At the r²SCAN level, Li2AgGa [F-43m] shows a magnetic moment per atom of 0.00 μB per atom.

According to r²SCAN+rVV10, scheelite-type TlTcO₄ has a magnetic moment per atom of 0.00 μB per atom.

According to r²SCAN, of the electrons alone, at long wavelengths, KH₃F₄ [R3] has a refractive index (RI) of 1.253 and a birefringence magnitude of 0.041.

At the r²SCAN level, Ni5Be2H2 [I4/mmm] shows an electrical resistivity at 300 K of 6.5 μΩ cm.

According to r²SCAN, of the electrons alone, at long wavelengths, CrP₂H [R3̄m] has a birefringence magnitude of 2.221 and a refractive index (RI) of 4.308.

At the r²SCAN level, ZrTaB₂N [R3m] shows a magnetic moment per atom of 0.00 μB per atom.

According to r²SCAN, Rb₂RhInH₆ [Fm3̄m] has an electron band mass of 0.35 m_e.

At the r²SCAN+rVV10 level, BaSiO₃ [Pnma] shows a magnetic moment per atom of 0.00 μB per atom.

According to HSE, CdSiAs2 [P-42c] has a calculated E_gap of 0.48 eV. In the lab, CdSiAs2 (I-42d) shows a band gap of 1.52 eV.

According to r²SCAN+rVV10, Ag2TeBr6 [P-31m] has a mass density of 5.13 g/cm3, an energy relative to the most stable decomposition products of 9 meV per atom and an atomization energy per atom of 2.38 eV atom⁻¹.

According to r²SCAN, LiLuTl₂ [Fm3̄m] has an enthalpy of formation of -0.32 eV atom⁻¹.

At the r²SCAN level, LuIn₃ [Pm3̄m] shows an electrical resistivity of a square nanowire 8 nm wide at 300 K (r2SCAN) of 26.9 μΩ cm.

According to r²SCAN, Li₂MgF₄ [C2/m] has a static k value of 5.0.

At the r²SCAN+rVV10 level, CaPb₂Cl₆ [I4/mmm] shows a static k value of 18.8.

According to r²SCAN, Au2BrCl [I41md] (temperature: 300, doping: 19) has a conductivity effective mass m*c for 10¹⁹ cm⁻³ n-type doping at 300 K of 0.21 m_e, a complexity factor at 300 K under 10¹⁹ cm⁻³ electron doping of 0.9, a doping-optimised n-type power factor along the most favourable axis at 300 K for a 10 fs scattering time of 1.9 μW/(cm K²), a hole conductivity effective mass at 300 K and a carrier concentration of 10¹⁹ cm⁻³ of 0.63 m_e, a Nv*K* (p-type, 10¹⁹ cm⁻³, 300 K) of 1.9 and a peak thermoelectric power factor (PF) for holes along the most favourable axis at 300 K with a constant relaxation time of 10 fs of 13.2 μW/(cm K²).

At the GGA-PBEsol level, Ca₂Sn₅Sb [P4/mmm] shows a mass density of 6.38 g/cm3 and a D(EF) of 0.49 per eV per atom.

At the a learned potential, harmonic, on a structure that the potential relaxed and DFT didn't level, PbLuInS₄ [Pnma] (element: Pb) shows a lowest zone-center optical phonon frequency (MLIP, imaginary shown as negative) of 25 cm⁻¹, an ω_max(Γ) (MLIP, no LO-TO splitting) of 341 cm⁻¹, a lowest cell-doubling zone-boundary phonon frequency (MLIP, imaginary modes shown as negative) of 21 cm⁻¹, a MLIP minimum phonon frequency ω_min (negative if imaginary, otherwise 0) of 0 cm⁻¹, a MLIP maximum phonon frequency of 343 cm⁻¹ and a mean phonon frequency ⟨ω⟩ (MLIP) of 170 cm⁻¹.

According to DFT-LDA, LiHg₂In [Fm3̄m] has an enthalpy of formation of -0.27 eV atom⁻¹.

According to optB86b-vdW, demicheleite-(Br) (BiSBr) has an enthalpy of formation of -0.59 eV atom⁻¹. Measurements on it find a formation enthalpy of -168.2 kJ/mol, or -0.5811 eV/atom (powder, 298 K, decomposition pressure measurements).

According to r²SCAN, of the electrons alone, at long wavelengths, LuZrO₃F [P2₁] has a refractive index (RI) of 2.009 and a birefringence magnitude of 0.132.

According to r²SCAN, Na₂Nb₃O₆ [P6̄2m] has an atomic volume of 12.0 Å³/atom.

According to HSE, CaMg(TeO₃)₂ [R3̄] has a calculated E_gap of 3.72 eV.

At the r²SCAN, from the optical spectrum level, rock-salt ScBi shows an intraband plasma energy ħω_p of 2.49 eV.

At the r²SCAN+rVV10 level, Na2Mo2O7 [Cmce] shows an orientation-averaged dn/dp of 11.85 10⁻³ per GPa, a max. stress optical coefficient (SOC) of 7.7 per TPa, a maximum acousto-optical figure of merit n⁶p²/(ρv³) for longitudinal sound waves of 8.56 10⁻¹⁵ s³/kg and a maximum Brillouin figure of merit n⁷p²/(ρv) of 335 10⁻⁹ m² s/kg.